As measured, BaNiO3 (P63/mmc) has a volume of 13.20 Å³/atom (diffraction). We ran WC on 2H-barium nickelate in #194 and found that its average volume per atom is 13.0 Å3/atom.
We ran HSEsol on LiIrNiGa in #216 and found that its average volume per atom is 11.8 Å3/atom.